Simulation summary

WC predicts that the V-Ta compound VTa<sub>3</sub> in P4/mmm (lattice parameters set to VW<sub>3</sub> values) has a calculated energy gap of 0.0 eV.
In the lab, ScAlO3 (Pnma) shows a volume of 9.30 Å³/atom (293 K, diffraction). HSE06 gives ScAlO<sub>3</sub> (scandium aluminate) in P2<sub>1</sub>/m a cell volume per atom of 12 Å³/atom.
PBE0 gives BaGa2S2Te2 in Cccm a calculated energy gap of 2.8 eV.
When unstrained Se (P3221) is measured, the smallest direct gap is 1.95 eV (at an unstated temperature). r2SCAN+rVV10 gives trigonal selenium in P3<sub>1</sub>21 (ε_[0001] = +3%, uniaxial) a calculated direct band gap of 0.812 eV.
PBEsol predicts that the Li-Zn compound Li<sub>3</sub>Zn in P4/mmm has a cell volume per atom of 17 Å³/atom.
OFR2 predicts that Sc<sub>3</sub>SiC in Pm-3m has a cell volume per atom of 17 Å³/atom.
r2SCAN gives Mg<sub>3</sub>ZnS<sub>3</sub>Se in P3m1 a cell volume per atom of 23 Å³/atom.
MS0 predicts that the lanthanum titanium nickel germanide LaTiNi<sub>2</sub>Ge<sub>2</sub> in P-3m1 has a cell volume per atom of 17 Å³/atom.
r2SCAN predicts that SrMoO<sub>4</sub> (strontium molybdate) in I4<sub>1</sub>/amd (lattice parameters set to BaMoO<sub>4</sub> values) has a mean nearest-neighbour (NN) spacing of 1.933 Å and a mean distance between the strontium site and the 8 closest atoms of 2.768 Å.
PBEsol predicts that ordered In<sub>0.75</sub>Al<sub>0.25</sub>As in R3m has a cell volume per atom of 27 Å³/atom.
r2SCAN gives Sc5Y3N8 in P4mm (remark: without LO-TO splitting) a highest-frequency Γ mode without LO–TO splitting of 631 cm⁻¹.
PBEsol gives the Pt-Pd-Cd compound PtPd<sub>2</sub>Cd in P4/mmm a density of states within about 0.2 eV of the Fermi energy of 0.911 states/eV per atom, a mean Fermi velocity ⟨v<sub>F</sub>⟩ of 3.704 10⁵ m/s, a VRH shear modulus G of 47.78 GPa, a Young's modulus (Voigt–Reuss–Hill average) of 132.1 GPa, a C11 of 228.8 GPa and a C12 of 151.0 GPa.